Relaxed structures from a DFT study of Pb on Ga's site in GaSb (F-43m)

They can include metastable forms and reference structures, such as a clean host or a free molecule. Learned potentials proposed many of the starting structures, and made any amorphous part.

A periodic cell (Ga26PbSb27, charge +1), relaxed in r2SCAN+rVV10 with forces of up to 0.11 eV/Å left:
54
Lattice="9.157 0 -9.157 0 9.157 -9.157 9.157 9.157 0" pbc="T T T"
Sb 13.757 13.764 -16.771
Sb 16.724 16.705 -16.708
Sb 10.876 10.836 -16.594
Sb 16.78 13.758 -13.753
Sb 10.687 7.62 -13.707
Sb 7.636 10.671 -13.726
Sb 13.741 10.709 -13.728
Sb 10.693 13.763 -13.715
Sb 13.735 16.793 -13.737
Ga 6.1 6.113 -12.213
Ga 9.156 9.153 -12.198
Ga 6.098 12.19 -12.212
Ga 12.196 12.211 -12.199
Sb 16.628 10.807 -10.846
Sb 10.759 16.701 -10.761
Sb 10.669 4.567 -10.671
Sb 7.625 7.629 -10.686
Sb 13.712 7.616 -10.684
Sb 4.58 10.671 -10.677
Sb 10.679 10.682 -10.682
Sb 7.623 13.714 -10.685
Sb 13.716 13.758 -10.693
Ga 9.15 6.11 -9.16
Ga 6.11 9.153 -9.157
Ga 12.196 9.154 -9.162
Ga 9.154 12.203 -9.158
Pb 9.188 0.136 -9.134
Ga 3.062 6.086 -9.12
Ga 15.211 12.244 -9.146
Sb 7.64 4.564 -7.644
Sb 4.602 7.617 -7.628
Sb 10.677 7.629 -7.637
Sb 7.629 10.681 -7.636
Sb 13.73 10.667 -7.64
Sb 10.687 13.71 -7.627
Ga 6.089 0.013 -6.086
Ga 9.14 3.091 -6.052
Ga 0.044 6.085 -6.09
Ga 6.104 6.064 -6.108
Ga 12.204 6.122 -6.106
Ga 9.15 9.152 -6.119
Ga 6.117 12.21 -6.114
Ga 12.212 12.185 -6.105
Ga 3.107 9.093 -6.049
Sb 4.575 4.554 -4.58
Sb 7.624 7.616 -4.605
Sb 10.673 10.668 -4.59
Ga 3.069 0.015 -3.076
Ga 0.016 3.087 -3.103
Ga 9.115 6.091 -3.06
Ga 6.06 9.092 -3.096
Ga 3.05 6.068 -3.049
Ga 3.106 3.099 -0.015
Ga 6.098 6.094 -0.03

A periodic cell (Ga26PbSb27, charge -1), relaxed in r2SCAN+rVV10 with forces of up to 0.11 eV/Å left:
54
Lattice="9.157 0 -9.157 0 9.157 -9.157 9.157 9.157 0" pbc="T T T"
Pb 9.631 9.524 -17.841
Sb 13.789 13.762 -16.839
Sb 16.755 16.799 -16.776
Sb 11.42 11.469 -16.059
Ga 12.173 15.182 -15.292
Ga 18.236 15.233 -15.28
Sb 10.628 7.61 -13.773
Sb 7.541 10.645 -13.761
Sb 16.758 13.685 -13.758
Sb 13.693 16.719 -13.776
Sb 13.796 10.592 -13.675
Sb 10.622 13.753 -13.686
Ga 12.194 12.159 -12.252
Ga 12.18 6.119 -12.241
Ga 9.111 9.145 -12.239
Ga 18.271 12.181 -12.219
Ga 15.236 15.215 -12.234
Ga 9.144 15.279 -12.17
Sb 4.559 10.646 -10.771
Sb 10.664 4.575 -10.727
Sb 7.603 7.598 -10.712
Sb 13.728 7.608 -10.693
Sb 10.653 10.657 -10.708
Sb 7.606 13.732 -10.705
Sb 13.711 13.684 -10.715
Sb 10.695 16.792 -10.714
Sb 16.823 10.663 -10.643
Ga 9.136 6.08 -9.175
Ga 6.079 9.145 -9.2
Ga 12.189 9.131 -9.178
Ga 9.13 12.191 -9.183
Ga 15.245 12.18 -9.199
Ga 12.192 15.23 -9.232
Ga 6.144 15.284 -9.168
Sb 7.583 4.573 -7.652
Sb 4.546 7.606 -7.686
Sb 7.608 10.656 -7.656
Sb 13.704 10.673 -7.653
Sb 10.642 13.746 -7.67
Sb 10.666 7.604 -7.646
Ga 9.053 3.066 -6.064
Ga 6.073 6.116 -6.131
Ga 3.063 9.097 -6.099
Ga 9.136 9.129 -6.12
Ga 15.187 9.091 -6.127
Ga 6.064 12.16 -6.116
Ga 12.165 12.207 -6.143
Sb 4.537 4.585 -4.617
Sb 7.62 7.606 -4.582
Sb 10.659 10.672 -4.603
Ga 6.068 3.058 -3.09
Ga 12.188 9.09 -3.12
Ga 6.165 9.122 -2.992
Ga 3.106 3.076 -0.104

A periodic cell (Ga26PbSb27, atomic moments summing to 0.5 μB), relaxed in r2SCAN+rVV10:
54
Lattice="9.157 0 -9.157 0 9.157 -9.157 9.157 9.157 0" pbc="T T T"
Pb 9.427 9.411 -18.067
Sb 13.79 13.78 -16.81
Sb 16.742 16.762 -16.729
Sb 11.128 11.135 -16.339
Sb 16.766 13.714 -13.755
Sb 13.713 16.748 -13.76
Sb 10.655 7.603 -13.738
Sb 13.779 10.648 -13.69
Sb 7.587 10.654 -13.745
Sb 10.66 13.769 -13.694
Ga 9.136 9.145 -12.22
Ga 12.191 12.179 -12.229
Ga 15.245 15.235 -12.225
Sb 10.657 4.575 -10.706
Sb 7.606 7.616 -10.703
Sb 13.721 7.614 -10.686
Sb 4.561 10.655 -10.721
Sb 10.662 10.668 -10.695
Sb 16.728 10.735 -10.741
Sb 7.614 13.728 -10.698
Sb 13.713 13.713 -10.708
Sb 10.739 16.745 -10.746
Ga 9.139 6.1 -9.172
Ga 6.089 9.148 -9.174
Ga 12.193 9.143 -9.169
Ga 9.14 12.201 -9.173
Ga 15.224 12.206 -9.179
Ga 12.205 15.229 -9.188
Sb 7.601 4.575 -7.658
Sb 4.569 7.601 -7.661
Sb 10.663 13.734 -7.651
Sb 10.668 7.618 -7.644
Sb 7.616 10.67 -7.65
Sb 13.716 10.672 -7.644
Ga 6.086 6.088 -6.117
Ga 12.186 6.069 -6.13
Ga 9.141 9.142 -6.12
Ga 15.209 9.125 -6.105
Ga 6.085 12.182 -6.118
Ga 12.183 12.197 -6.125
Ga 9.13 15.23 -6.105
Ga 9.073 3.119 -6.03
Ga 3.114 9.07 -6.041
Sb 4.557 4.562 -4.596
Sb 7.624 7.61 -4.596
Sb 10.666 10.669 -4.595
Ga 6.085 3.036 -3.066
Ga 3.042 6.089 -3.063
Ga 12.209 9.123 -3.105
Ga 9.136 12.206 -3.085
Ga 9.132 6.113 -3.034
Ga 6.123 9.104 -3.035
Ga 3.133 3.129 -0.071
Ga 6.139 6.129 -0.02

A periodic cell (Ga26PbSb27, atomic moments summing to 0.5 μB), relaxed in r2SCAN+rVV10:
54
Lattice="9.157 0 -9.157 0 9.157 -9.157 9.157 9.157 0" pbc="T T T"
Sb 13.756 13.747 -16.788
Sb 16.698 16.718 -16.689
Sb 10.914 10.912 -16.558
Ga 12.204 15.247 -15.264
Ga 15.227 18.301 -15.232
Sb 16.786 13.742 -13.75
Sb 10.675 7.614 -13.722
Sb 7.621 10.662 -13.727
Sb 13.738 10.677 -13.732
Sb 10.678 13.743 -13.717
Sb 13.735 16.764 -13.735
Ga 6.109 6.095 -12.206
Ga 9.157 9.15 -12.202
Ga 6.104 12.196 -12.208
Ga 12.205 12.201 -12.209
Ga 12.236 18.301 -12.246
Sb 16.62 10.851 -10.849
Sb 10.779 16.715 -10.777
Sb 10.677 4.574 -10.686
Sb 7.631 7.623 -10.682
Sb 13.725 7.618 -10.677
Sb 4.583 10.664 -10.692
Sb 10.679 10.679 -10.68
Sb 7.628 13.733 -10.683
Sb 13.72 13.743 -10.687
Ga 9.154 6.099 -9.158
Ga 12.199 9.148 -9.159
Ga 6.109 9.15 -9.158
Ga 9.154 12.209 -9.159
Ga 12.213 15.245 -9.155
Pb 9.199 0.159 -9.117
Ga 15.208 12.242 -9.144
Sb 7.625 4.574 -7.636
Sb 4.589 7.613 -7.64
Sb 10.682 7.619 -7.631
Sb 7.631 10.679 -7.635
Sb 13.727 10.665 -7.63
Sb 10.682 13.729 -7.633
Ga 9.121 3.09 -6.052
Ga 6.101 6.087 -6.107
Ga 3.089 9.101 -6.066
Ga 9.152 9.147 -6.116
Ga 6.106 12.201 -6.107
Ga 12.206 12.197 -6.107
Ga 9.163 15.245 -6.098
Sb 4.577 4.562 -4.579
Sb 7.634 7.618 -4.59
Sb 10.683 10.664 -4.588
Ga 3.052 6.088 -3.052
Ga 9.144 6.094 -3.057
Ga 6.076 9.113 -3.081
Ga 9.171 12.239 -3.102
Ga 3.107 3.095 -0.032
Ga 6.102 6.096 -0.007

A periodic cell (Ga26PbSb27, charge -1), relaxed in r2SCAN+rVV10 with forces of up to 0.16 eV/Å left:
54
Lattice="9.157 0 -9.157 0 9.157 -9.157 9.157 9.157 0" pbc="T T T"
Ga 12.068 12.042 -18.271
Ga 15.166 15.178 -18.192
Sb 10.351 10.401 -17.119
Sb 13.617 13.607 -16.798
Sb 16.636 16.668 -16.529
Ga 12.057 9.253 -15.424
Ga 9.212 12.059 -15.404
Ga 15.251 12.214 -15.258
Ga 12.23 15.227 -15.253
Ga 9.188 6.076 -15.18
Ga 6.082 9.208 -15.145
Sb 10.682 13.626 -13.852
Sb 13.64 10.687 -13.839
Sb 10.714 7.669 -13.731
Sb 7.667 10.734 -13.698
Sb 16.795 13.71 -13.716
Sb 13.755 16.772 -13.716
Ga 15.223 9.329 -12.258
Ga 9.295 15.202 -12.294
Ga 9.227 3.126 -12.205
Ga 6.138 6.102 -12.184
Ga 12.26 6.175 -12.178
Ga 3.171 9.206 -12.229
Ga 9.176 9.166 -12.194
Ga 12.22 12.218 -12.232
Ga 6.164 12.282 -12.165
Sb 10.933 16.697 -10.803
Sb 10.749 4.62 -10.654
Sb 7.657 7.639 -10.664
Sb 4.63 10.736 -10.659
Sb 10.709 10.703 -10.668
Sb 16.756 10.894 -10.712
Sb 13.759 13.716 -10.686
Sb 13.798 7.69 -10.645
Sb 7.687 13.806 -10.636
Ga 6.107 3.135 -9.092
Ga 3.142 6.078 -9.131
Ga 9.186 6.114 -9.135
Ga 6.127 9.165 -9.145
Ga 12.235 9.182 -9.127
Ga 9.187 12.224 -9.133
Sb 7.666 4.624 -7.572
Sb 10.717 7.644 -7.605
Sb 4.594 7.669 -7.604
Sb 7.655 10.7 -7.612
Sb 13.761 10.711 -7.593
Sb 10.712 13.765 -7.611
Ga 3.088 3.095 -6.074
Ga 6.144 6.175 -6.057
Ga 9.198 9.184 -6.085
Sb 10.731 10.71 -4.554
Sb 4.617 4.631 -4.546
Sb 7.677 7.692 -4.526
Pb 8.205 8.136 -0.93

A periodic cell (Ga63PbSb64, charge -1), relaxed in r2SCAN+rVV10:
128
Lattice="-12.2093 0 12.2093 0 12.2093 12.2093 -12.2093 12.2093 0" pbc="T T T"
Ga -6.095 6.102 0.009
Ga -0.076 3.098 3.114
Ga -3.055 6.114 3.058
Ga -9.11 12.163 3.098
Sb -4.585 4.587 4.578
Sb -7.639 7.643 4.571
Sb -10.712 10.672 4.567
Sb -13.783 13.713 4.576
Ga -3.06 3.057 6.103
Ga -12.2 6.103 6.115
Ga -6.11 6.118 6.101
Ga -9.164 9.175 6.095
Ga -18.31 12.215 6.111
Ga -12.217 12.216 6.098
Ga -6.035 12.211 6.174
Ga -12.194 18.359 6.169
Sb -7.632 4.585 7.625
Sb -10.67 7.644 7.632
Sb -4.578 7.639 7.634
Sb -13.736 10.686 7.632
Sb -7.626 10.689 7.635
Sb -16.784 13.748 7.636
Sb -10.685 13.738 7.625
Sb -13.738 16.799 7.632
Ga -6.107 3.056 9.151
Ga -15.26 6.1 9.159
Ga -9.152 6.114 9.155
Ga -3.056 6.097 9.155
Ga -12.212 9.155 9.155
Ga -6.111 9.16 9.163
Ga -15.263 12.209 9.156
Ga -9.163 12.209 9.153
Ga -12.214 15.259 9.15
Ga -6.104 15.263 9.164
Ga -9.152 18.305 9.155
Ga -12.204 21.373 9.167
Sb -19.842 13.714 10.639
Sb -10.69 4.588 10.66
Sb -13.733 7.631 10.686
Sb -7.616 7.628 10.693
Sb -16.788 10.686 10.683
Sb -10.683 10.681 10.683
Sb -4.575 10.684 10.687
Sb -13.736 13.736 10.684
Sb -7.631 13.73 10.687
Sb -16.789 16.798 10.683
Sb -10.691 16.788 10.684
Sb -13.741 19.842 10.679
Ga -9.091 3.104 12.135
Ga -12.207 6.099 12.213
Ga -9.157 9.147 12.209
Ga -15.264 9.155 12.207
Ga -18.321 12.215 12.203
Ga -12.21 12.206 12.209
Ga -6.099 12.21 12.215
Ga -15.268 15.259 12.206
Ga -9.159 15.261 12.206
Ga -12.209 18.322 12.211
Ga -18.25 18.36 12.227
Ga -15.252 21.375 12.215
Pb -23.985 12.546 12.644
Sb -13.76 4.588 13.73
Sb -16.787 7.643 13.747
Sb -10.68 7.625 13.74
Sb -19.85 10.669 13.708
Sb -13.735 10.681 13.737
Sb -7.632 10.682 13.733
Sb -16.793 13.737 13.735
Sb -10.684 13.737 13.736
Sb -4.575 13.74 13.739
Sb -19.776 16.838 13.703
Sb -13.735 16.788 13.729
Sb -7.635 16.791 13.737
Sb -16.755 19.873 13.748
Sb -10.691 19.863 13.729
Sb -13.776 22.879 13.762
Sb -22.185 14.474 14.441
Ga -9.17 18.325 15.249
Ga -12.211 9.147 15.263
Ga -18.322 9.173 15.256
Ga -15.265 12.208 15.258
Ga -9.158 12.204 15.262
Ga -18.334 15.249 15.271
Ga -12.214 15.261 15.262
Ga -6.107 15.262 15.26
Ga -21.376 18.27 15.257
Ga -15.264 18.307 15.268
Ga -18.323 21.356 15.268
Ga -12.259 21.352 15.267
Ga -15.305 24.375 15.27
Sb -13.727 7.629 16.805
Sb -16.784 10.688 16.794
Sb -10.686 10.682 16.788
Sb -13.733 13.73 16.789
Sb -7.632 13.736 16.787
Sb -16.79 16.78 16.785
Sb -10.683 16.791 16.785
Sb -19.854 19.82 16.774
Sb -13.736 19.819 16.807
Sb -16.812 22.882 16.808
Sb -19.769 13.682 16.86
Sb -22.931 16.834 16.852
Ga -15.257 9.159 18.31
Ga -12.203 12.21 18.321
Ga -21.359 15.249 18.292
Ga -15.255 15.264 18.316
Ga -9.161 15.261 18.312
Ga -18.317 18.306 18.312
Ga -21.36 21.357 18.306
Ga -15.263 21.358 18.317
Sb -13.732 10.684 19.845
Sb -10.68 13.74 19.846
Sb -19.844 16.778 19.837
Sb -13.728 16.793 19.84
Sb -16.787 19.836 19.842
Sb -19.822 22.883 19.819
Sb -16.739 13.751 19.889
Sb -22.88 19.872 19.872
Ga -21.36 24.375 21.329
Ga -15.226 12.214 21.404
Ga -12.233 15.254 21.371
Ga -18.311 21.358 21.366
Sb -13.715 13.734 22.916
Sb -16.789 16.792 22.9
Sb -19.822 19.817 22.891
Sb -22.866 22.874 22.854
Ga -15.26 15.255 24.396
Ga -21.36 21.349 24.371

A periodic cell (Ga63PbSb64, charge +1), relaxed in r2SCAN+rVV10:
128
Lattice="-12.2093 0 12.2093 0 12.2093 12.2093 -12.2093 12.2093 0" pbc="T T T"
Ga -3.099 3.1 0.027
Ga -6.109 6.111 0.009
Ga -9.118 9.123 0.036
Ga -3.089 0.028 3.093
Ga -6.108 3.054 3.059
Ga -0.023 3.101 3.105
Ga -9.148 6.094 3.061
Ga -3.054 6.104 3.059
Ga -12.173 9.124 3.091
Ga -6.094 9.145 3.062
Ga -9.106 12.179 3.104
Sb -4.577 4.575 4.58
Sb -7.628 7.626 4.581
Sb -10.675 10.681 4.6
Sb -13.732 13.735 4.594
Ga -6.102 0.006 6.105
Ga -9.15 3.054 6.101
Ga -3.055 3.056 6.112
Ga -12.2 6.111 6.099
Ga -6.103 6.1 6.107
Ga -0.005 6.111 6.113
Ga -9.146 9.145 6.117
Ga -3.057 9.147 6.1
Ga -15.257 9.159 6.111
Ga -12.207 12.208 6.12
Ga -6.101 12.201 6.108
Ga -9.156 15.261 6.117
Sb -7.629 4.575 7.632
Sb -10.683 7.628 7.637
Sb -4.577 7.627 7.632
Sb -13.734 10.681 7.637
Sb -7.629 10.683 7.635
Sb -16.785 13.732 7.633
Sb -10.681 13.735 7.637
Sb -13.731 16.785 7.633
Ga -9.115 0.026 9.119
Ga -12.182 3.099 9.11
Ga -0.027 9.123 9.125
Ga -3.091 12.18 9.116
Ga -6.098 3.055 9.154
Ga -15.259 6.113 9.158
Ga -9.15 6.105 9.155
Ga -3.056 6.096 9.153
Ga -6.108 9.147 9.154
Ga -18.306 9.159 9.16
Ga -12.206 9.158 9.161
Ga -15.258 12.21 9.16
Ga -9.157 12.207 9.162
Ga -12.21 15.259 9.161
Ga -6.111 15.26 9.161
Ga -9.158 18.308 9.162
Sb -10.682 4.587 10.687
Sb -13.735 7.633 10.683
Sb -7.632 7.63 10.687
Sb -16.782 10.681 10.683
Sb -10.682 10.683 10.685
Sb -4.587 10.682 10.682
Sb -19.825 13.734 10.686
Sb -13.732 13.732 10.685
Sb -7.632 13.735 10.685
Sb -16.785 16.784 10.687
Sb -10.681 16.783 10.684
Sb -13.734 19.826 10.684
Pb -12.199 0.029 12.214
Ga -9.104 3.101 12.188
Ga -12.208 6.115 12.21
Ga -6.095 6.112 12.204
Ga -3.082 9.124 12.184
Ga -15.258 9.158 12.212
Ga -9.157 9.158 12.21
Ga -18.299 12.209 12.211
Ga -12.208 12.208 12.21
Ga -6.113 12.208 12.209
Ga -15.257 15.259 12.209
Ga -9.158 15.258 12.213
Ga -12.207 18.302 12.212
Sb -13.731 4.588 13.735
Sb -16.781 7.629 13.735
Sb -10.681 7.632 13.736
Sb -19.819 10.682 13.742
Sb -13.732 10.683 13.736
Sb -7.632 10.682 13.737
Sb -16.781 13.735 13.737
Sb -10.683 13.732 13.735
Sb -4.59 13.735 13.735
Sb -19.815 16.81 13.747
Sb -13.734 16.783 13.737
Sb -7.629 16.784 13.734
Sb -16.792 19.834 13.743
Sb -10.679 19.824 13.739
Sb -22.754 13.872 13.874
Sb -13.847 22.781 13.856
Ga -9.154 6.115 15.264
Ga -12.208 9.158 15.261
Ga -6.108 9.16 15.261
Ga -15.257 12.207 15.261
Ga -9.157 12.21 15.261
Ga -18.302 15.261 15.263
Ga -12.205 15.259 15.26
Ga -15.256 18.309 15.261
Sb -13.731 7.63 16.785
Sb -16.783 10.683 16.787
Sb -10.681 10.682 16.785
Sb -19.818 13.746 16.809
Sb -13.733 13.735 16.785
Sb -7.63 13.731 16.788
Sb -22.879 16.809 16.811
Sb -16.784 16.79 16.79
Sb -10.683 16.784 16.788
Sb -19.836 19.841 16.791
Sb -13.739 19.834 16.795
Sb -16.797 22.886 16.801
Ga -9.157 9.16 18.31
Ga -12.208 12.209 18.303
Ga -15.257 15.261 18.308
Ga -18.311 18.315 18.316
Sb -13.734 10.681 19.827
Sb -16.8 13.745 19.827
Sb -10.683 13.734 19.828
Sb -19.837 16.79 19.842
Sb -13.741 16.81 19.82
Sb -22.883 19.833 19.834
Sb -16.786 19.841 19.84
Sb -19.823 22.885 19.827
Sb -13.861 13.869 22.767
Sb -22.768 22.776 22.776
Sb -16.806 16.809 22.885
Sb -19.831 19.833 22.887

A periodic cell (Ga63PbSb64, charge -1), relaxed in r2SCAN+rVV10 with forces of up to 0.11 eV/Å left:
128
Lattice="-12.2093 0 12.2093 0 12.2093 12.2093 -12.2093 12.2093 0" pbc="T T T"
Ga -0.074 3.099 3.11
Ga -9.098 12.157 3.111
Sb -4.582 4.582 4.577
Sb -7.636 7.641 4.574
Sb -10.71 10.664 4.567
Sb -13.771 13.711 4.579
Ga -3.054 3.057 6.105
Ga -12.202 6.104 6.12
Ga -6.108 6.114 6.103
Ga -9.163 9.172 6.1
Ga -18.312 12.213 6.109
Ga -12.206 12.217 6.102
Sb -7.633 4.582 7.629
Sb -10.674 7.641 7.634
Sb -4.579 7.636 7.631
Sb -13.733 10.683 7.626
Sb -7.621 10.685 7.629
Sb -16.785 13.743 7.633
Sb -10.676 13.743 7.629
Sb -13.735 16.795 7.633
Ga -6.106 3.056 9.157
Ga -15.261 6.1 9.159
Ga -9.155 6.111 9.16
Ga -3.054 6.103 9.159
Ga -12.212 9.158 9.159
Ga -6.109 9.162 9.161
Ga -0.004 9.166 9.165
Ga -15.263 12.205 9.156
Ga -9.157 12.207 9.151
Ga -12.211 15.262 9.154
Sb -10.7 4.58 10.657
Sb -13.734 7.625 10.685
Sb -7.618 7.632 10.687
Sb -16.793 10.683 10.685
Sb -10.68 10.681 10.684
Sb -4.58 10.689 10.683
Sb -19.841 13.712 10.652
Sb -13.737 13.734 10.682
Sb -7.632 13.738 10.676
Sb -16.789 16.796 10.686
Sb -10.68 16.79 10.679
Sb -13.734 19.84 10.686
Ga -9.1 3.104 12.138
Ga -18.3 6.103 12.218
Ga -12.204 6.102 12.216
Ga -15.261 9.158 12.207
Ga -9.155 9.15 12.21
Ga -3.045 9.17 12.206
Ga -18.316 12.217 12.213
Ga -12.209 12.208 12.21
Ga -6.108 12.213 12.21
Ga -15.266 15.262 12.209
Ga -9.156 15.264 12.207
Ga -12.208 18.313 12.212
Ga -18.259 18.366 12.225
Pb -24.014 12.578 12.616
Sb -13.762 4.58 13.719
Sb -16.784 7.64 13.745
Sb -10.676 7.626 13.744
Sb -19.851 10.663 13.708
Sb -13.735 10.681 13.739
Sb -7.629 10.679 13.738
Sb -16.79 13.743 13.743
Sb -10.681 13.736 13.738
Sb -4.573 13.731 13.735
Sb -19.781 16.837 13.698
Sb -13.74 16.79 13.74
Sb -7.633 16.793 13.736
Sb -16.752 19.872 13.747
Sb -10.691 19.857 13.727
Sb -13.762 22.866 13.749
Sb -22.188 14.451 14.441
Ga -15.259 6.111 15.266
Ga -18.319 9.171 15.257
Ga -12.21 9.151 15.265
Ga -15.268 12.207 15.263
Ga -9.155 12.206 15.265
Ga -18.338 15.259 15.269
Ga -12.212 15.263 15.264
Ga -6.105 15.261 15.256
Ga -21.372 18.274 15.261
Ga -15.266 18.311 15.275
Ga -9.168 18.327 15.252
Ga -12.259 21.346 15.266
Ga -18.321 21.356 15.271
Ga -15.287 24.374 15.263
Sb -13.733 7.633 16.801
Sb -16.79 10.685 16.798
Sb -10.681 10.68 16.791
Sb -13.742 13.739 16.787
Sb -7.63 13.738 16.79
Sb -22.934 16.833 16.848
Sb -16.792 16.777 16.788
Sb -10.683 16.793 16.787
Sb -19.851 19.821 16.78
Sb -13.738 19.818 16.811
Sb -16.806 22.883 16.803
Sb -19.771 13.696 16.857
Ga -15.26 9.163 18.312
Ga -12.209 12.213 18.312
Ga -21.36 15.259 18.291
Ga -15.26 15.268 18.32
Ga -9.164 15.26 18.316
Ga -18.316 18.309 18.313
Ga -21.358 21.357 18.31
Ga -15.265 21.361 18.318
Ga -18.247 12.22 18.382
Ga -24.408 18.363 18.369
Sb -13.735 10.689 19.841
Sb -10.685 13.731 19.846
Sb -19.841 16.778 19.837
Sb -13.732 16.791 19.838
Sb -16.787 19.833 19.841
Sb -19.826 22.884 19.825
Sb -16.738 13.742 19.889
Sb -22.882 19.869 19.873
Ga -21.367 24.375 21.345
Ga -15.228 12.214 21.402
Ga -18.309 15.267 21.367
Ga -12.24 15.253 21.363
Ga -21.355 18.311 21.364
Ga -18.31 21.36 21.364
Sb -13.723 13.737 22.904
Sb -16.791 16.791 22.896
Sb -19.817 19.819 22.891
Sb -22.882 22.866 22.865
Ga -15.266 15.252 24.389
Ga -21.363 21.347 24.369

A periodic cell (Ga63PbSb64, atomic moments summing to 0.5 μB), relaxed in r2SCAN+rVV10:
128
Lattice="-12.2093 0 12.2093 0 12.2093 12.2093 -12.2093 12.2093 0" pbc="T T T"
Ga -3.074 3.086 0.016
Ga -9.111 9.122 0.015
Ga -3.083 0.022 3.095
Ga -6.103 3.059 3.059
Ga -9.15 6.109 3.057
Ga -12.194 9.123 3.096
Sb -4.574 4.584 4.583
Sb -7.626 7.637 4.581
Sb -10.677 10.693 4.581
Sb -13.72 13.742 4.586
Ga -9.15 3.06 6.105
Ga -12.189 6.11 6.119
Ga -6.101 6.11 6.108
Ga -15.251 9.16 6.113
Ga -9.149 9.166 6.106
Ga -18.3 12.224 6.115
Ga -12.2 12.215 6.114
Ga -15.253 15.27 6.108
Sb -7.625 4.583 7.634
Sb -10.668 7.642 7.639
Sb -4.574 7.635 7.634
Sb -13.727 10.688 7.637
Sb -7.623 10.687 7.631
Sb -16.775 13.748 7.641
Sb -10.675 13.74 7.639
Sb -13.728 16.794 7.634
Ga -9.113 0.021 9.124
Ga -12.193 3.086 9.134
Ga -0.007 9.132 9.128
Ga -3.073 12.208 9.136
Ga -15.251 6.111 9.166
Ga -9.147 6.112 9.162
Ga -18.304 9.161 9.166
Ga -12.2 9.163 9.164
Ga -6.104 9.161 9.158
Ga -15.254 12.214 9.165
Ga -9.147 12.212 9.16
Ga -18.308 15.27 9.164
Ga -12.204 15.268 9.162
Ga -15.257 18.317 9.16
Sb -10.676 4.59 10.687
Sb -13.726 7.636 10.69
Sb -7.621 7.633 10.687
Sb -16.78 10.688 10.69
Sb -10.673 10.687 10.687
Sb -4.577 10.688 10.684
Sb -19.831 13.743 10.695
Sb -13.728 13.739 10.688
Sb -7.627 13.743 10.685
Sb -16.782 16.795 10.689
Sb -10.673 16.791 10.686
Sb -13.727 19.841 10.688
Ga -9.094 3.121 12.205
Ga -18.298 6.111 12.228
Ga -12.201 6.114 12.216
Ga -3.082 9.13 12.2
Ga -15.253 9.163 12.217
Ga -9.147 9.161 12.212
Ga -18.303 12.216 12.217
Ga -12.203 12.211 12.215
Ga -6.105 12.214 12.21
Ga -15.255 15.268 12.213
Ga -9.151 15.267 12.217
Ga -18.293 18.332 12.217
Ga -12.205 18.31 12.214
Pb -24.359 12.236 12.271
Sb -13.728 4.59 13.741
Sb -16.777 7.642 13.749
Sb -10.675 7.639 13.74
Sb -19.833 10.693 13.74
Sb -13.729 10.687 13.744
Sb -7.624 10.688 13.74
Sb -16.778 13.741 13.742
Sb -10.678 13.737 13.739
Sb -4.581 13.739 13.737
Sb -19.799 16.824 13.75
Sb -13.731 16.79 13.744
Sb -7.624 16.794 13.74
Sb -16.786 19.837 13.749
Sb -10.681 19.839 13.736
Sb -22.694 13.935 13.931
Sb -13.87 22.757 13.883
Ga -12.211 3.121 15.324
Ga -15.255 6.113 15.272
Ga -18.31 9.165 15.269
Ga -12.205 9.161 15.27
Ga -21.3 12.211 15.326
Ga -15.257 12.212 15.271
Ga -9.15 12.216 15.268
Ga -18.3 15.267 15.272
Ga -12.202 15.266 15.267
Ga -21.358 18.327 15.27
Ga -15.249 18.32 15.274
Ga -18.306 21.378 15.271
Sb -13.729 7.635 16.797
Sb -16.785 10.687 16.794
Sb -10.677 10.688 16.793
Sb -19.796 13.747 16.83
Sb -13.732 13.742 16.791
Sb -7.623 13.739 16.794
Sb -22.876 16.825 16.829
Sb -16.776 16.792 16.797
Sb -10.677 16.794 16.791
Sb -19.83 19.849 16.797
Sb -13.722 19.824 16.817
Sb -16.792 22.9 16.813
Ga -15.259 9.161 18.316
Ga -18.289 12.216 18.338
Ga -12.207 12.214 18.313
Ga -21.355 15.267 18.327
Ga -15.247 15.273 18.324
Ga -24.41 18.333 18.336
Ga -18.306 18.318 18.322
Ga -21.355 21.38 18.321
Sb -13.733 10.69 19.841
Sb -10.679 13.74 19.837
Sb -16.783 13.751 19.842
Sb -13.721 16.81 19.837
Sb -22.876 19.839 19.84
Sb -16.778 19.843 19.848
Sb -19.811 22.902 19.833
Sb -19.829 16.792 19.851
Ga -18.303 15.272 21.38
Ga -21.353 18.32 21.378
Sb -13.841 13.854 22.785
Sb -22.741 22.758 22.758
Sb -16.789 16.81 22.904
Sb -19.808 19.825 22.902
